TiNbSe4 (P2/m)
functional: r²SCAN+rVV10
volume: 22 Å^3/atom

MgB2O4 (Pbcn)
functional: PBE0
volume: 10 Å^3/atom

La8Ni4Ga4I3 (P-6m2)
functional: r²SCAN
volume: 30 Å^3/atom

RaTaCl7 (P312)
functional: PBE
volume: 39 Å^3/atom

Cl12Fe3Rb4 (I4/mmm)
functional: HSE06
volume: 27 Å^3/atom

B2HLiO4 (P21)
functional: r²SCAN
volume: 7 Å^3/atom

LiOH·2H2O (Pm)
functional: PBE
volume: 9 Å^3/atom

Th5C3H4 (Immm)
functional: r²SCAN
volume: 16 Å^3/atom

Rb3MoBr6 (R-3c)
functional: r²SCAN+rVV10
volume: 36 Å^3/atom

AlGeLiSe4 (I-4)
functional: r²SCAN+rVV10
volume: 25 Å^3/atom

AsAuSr2 (Fm-3m)
functional: PBE
volume: 28 Å^3/atom

ordered Cs0.5Rb0.5NbO3 (P-1)
functional: r²SCAN
volume: 18 Å^3/atom

Si3Th7 (P63mc)
functional: r²SCAN
volume: 28 Å^3/atom

zircon-type ScAsO4 (I41/amd)
functional: PBE
volume: 12 Å^3/atom

delafossite AgAlO2 (R-3m)
functional: r²SCAN
volume: 11 Å^3/atom
observed: AgAlO2 (P63/mmc): volume = 11.09 Å³/atom (diffraction)

RuP4 (C2/c)
functional: r²SCAN
volume: 16 Å^3/atom
observed: RuP4 (P-1): volume = 15.44 Å³/atom (diffraction)

Y3GaGe (Pmc21)
functional: r²SCAN
volume: 25 Å^3/atom

GeO6Sn2 (P42/mnm)
functional: PBE
volume: 12 Å^3/atom

PrAlSi (I41md)
functional: r²SCAN
volume: 22 Å^3/atom

F2O4Rb5Sb (Amm2)
functional: r²SCAN+rVV10
volume: 22 Å^3/atom

Al2MgP4Sn (I-4)
functional: r²SCANh
volume: 22 Å^3/atom

Fe7Li7Mn2O16 (P1)
functional: r²SCAN
volume: 11 Å^3/atom

NaGe2N3 (Cmc21)
functional: HSE06
volume: 12 Å^3/atom

LuSiZn (I41md)
functional: r²SCAN
volume: 19 Å^3/atom